DFT-PBEsol predicts that orthorhombic ScCo [Cmcm, #63] (on the lattice of YCo) (remark: doubtful) has a Fermi velocity averaged over the Fermi surface of 1.867 10⁵ m/s.
HISS predicts that tetragonal SrCa4Mg [P4/mmm, #123] has a V/N of 42.7 A^3/atom.
DFT-PBEsol gives monoclinic CoNi3Au2Sn8 [Pm, #6] (on the lattice of CoPd3Au2Sn8) a near-Fermi-level density of states (DOS, window half-width ≈ 0.4 eV) of 0.458 states/eV per atom.
DFT (LDA) predicts that monoclinic CaSnI4 [C2/m, #12] has a heat of formation of -1.43 eV per atom.
DFT (r2SCAN) predicts that tetragonal Cd2LaInSi [I4mm, #107] (remark: doubtful) has a c of 11.85 angstrom.
DFT (r2SCAN) predicts that Sc3Ga2N5 [I-4m2] has a V/N of 13.3 A^3/atom.
rSCAN gives tetragonal Cs2ScBr5 [P4/mmm, #123] (remark: doubtful: it includes the strain energy of another functional's geometry) a heat of formation of -2.15 eV per atom.
MACE-MPA-0 (machine-learned potential) gives trigonal HfZr2C2 [P3m1, #156] a V/N of 15.6 A^3/atom.
MACE-MPA-0 (machine-learned potential) predicts that tetragonal Hf5Zn3 [P4/mmm, #123] (-3% biaxial strain in the (001) plane) has an energy relative to the unstrained structure of 5.822 meV/atom and a ⟨σ∥⟩ (tension positive) of -1.694 GPa.
DFT (r2SCAN) predicts that rhombohedral Co3Ni2Cu2 [R3m, #160] (at 9 GPa) has a V/N of 10.4 A^3/atom.
PBEsol+DMFT predicts that MgMnCoPt [P-42m] (-1% biaxial strain in the (100) plane) has a calculated Eg of 0.00 eV.
DFT (r2SCAN) predicts that tetragonal FeCu4S5 [I-4, #82] has a heat of formation of -0.38 eV per atom.
CHGNet 0.3.0 (machine-learned potential) predicts that B2 TiAu [Pm-3m] has a V/N of 17.3 A^3/atom. When it is measured, the volume is 17.23 Å³/atom (diffraction).
DFT (r2SCAN) predicts that trigonal NbV3CN3 [P3m1, #156] has a heat of formation of -1.02 eV per atom.
DFT (LDA) predicts that 9R-BaRuO3 (+0.75% uniaxial strain along [1-100]) has a near-Fermi-level density of states (DOS, window half-width ≈ 0.4 eV) of 0.606 states/eV per atom.
hybrid DFT (HSE06) predicts that MnPd [P4/mmm] (at 6 GPa) (remark: not the ground state) has a total magnetic moment per atom of 2.37 Bohr magnetons per atom.
r²SCAN+D3(BJ) gives C10H12P2O8S2 [P-1] a density of 1.684 g/cc, an avg. NN distance rNN of 1.230 angstrom, a cell parameter a of 6.994 angstrom, a b of 7.104 angstrom, a c of 8.238 angstrom and a d_avg (P site to first-shell neighbours) of 1.414 angstrom.
hybrid DFT (HSE06) predicts that Tl2MgH4 [I4/mmm] (remark: without LO-TO splitting) has a highest Γ-point phonon frequency of 1205 cm-1.
r²SCAN+D3(BJ) predicts that rhombohedral Nb2GeSe2 [R-3m, #166] (-3.6% uniaxial strain along [1-100]) has a cell parameter a of 3.539 angstrom, a c of 27.39 angstrom, a density of 6.822 g/cc, an avg. NN distance rNN of 2.569 angstrom, a shortest Se–neighbor distance in the first coordination shell of 2.621 angstrom and a longest Se bond length in the first coordination shell of 2.635 angstrom.
HSE06+D3 gives triclinic C8H8ClNO6 [P-1, #2] an effective mass of electrons of 2.89 m_0.
DFT (LDA) predicts that rhombohedral AsInS2 [R3m, #160] (remark: doubtful: it relaxed to a cell whose proportions differ from the given one's by over 8%) has a C33 of 63.09 GPa, a C44 of 20.54 GPa, a Poisson's ratio νH in the Hill approximation of 0.272, a polycrystalline P-wave velocity of 3.810 km/s, a vt (polycrystal) of 2.134 km/s and an elastic-constant Debye temperature TD of 254.5 K.
r²SCAN+rVV10 predicts that monoclinic CrMn2I6 [C2/m, #12] (+1% biaxial strain in the (001) plane, other dimensions held) has an avg. NN distance rNN of 2.862 angstrom, a shortest Mn–neighbor distance in the first coordination shell of 2.899 angstrom and a longest Mn bond length in the first coordination shell of 2.947 angstrom.
SevenNet-0 (machine-learned potential) predicts that tetragonal BaAuCdGe2 [I-4m2, #119] has a V/N of 24.5 A^3/atom.
DFT-PBEsol gives GaAl3P3Sb [R3m] a hole effective mass mh* harmonically averaged over directions of 0.254 m_0, a modulus of rigidity (Hill average) of 41.21 GPa, a Hill-averaged Young's modulus of 104.6 GPa, a C11 of 137.2 GPa and a C12 of 47.60 GPa.